* hcp nickel [P6_3/mmc, #194]: TASK density of states within about 0.2 eV of the Fermi level 1.831 states/eV per atom, mean Fermi velocity 2.222 10⁵ m/s, spin polarisation near the Fermi level -85.67 %, largest spin moment on one atom 0.708 μB; vs lab value: Ni (Fm-3m): ordered moment 0.62 μB (for Ni, neutron scattering)
* AgHg2AlTe4 [I-42m, #121]: sX-LDA calculated widest gap near the Fermi level 0.697 eV, calculated gap between filled and empty levels 0.697 eV
* GaAl3As2Sb2 [P3m1, #156], (11-20) slab, t_film = 10.4 Å: DFT (PBEsol) surface energy 0.53 J/m2
* Ta2Nb5 [C2/m, #12], neutral antisite Nb on the Ta sublattice, simulation box of 28 atoms: mBEEF density of states within about 0.4 eV of the Fermi level 1.358 states/eV per atom
* V3Cr4 [R-3, #148], Ti atom occupying a Cr lattice site (next to 8 Cr), on 1 of 16 sublattice sites: r²SCAN+rVV10 substitution energy 0.33 eV
* LaTi7Ni4 [Imm2, #44], far configuration: r2SCAN meta-GGA density of states within about 0.4 eV of the Fermi level 1.366 states/eV per atom, interaction energy of the pair (negative for attraction) -0.437 eV
* Ni6AuZn5 [P2/m, #10], (001) slab, t_film = 18.7 Å: HSE12 density of states within about 0.2 eV of the Fermi level 0.221 states/eV per atom
* Nb4CrN5 [I4/m], (100) surface, 3.4 Å film: HSE06 hybrid DFT (remark: doubtful: it includes the strain energy of another functional's geometry) surface energy 1.35 J/m2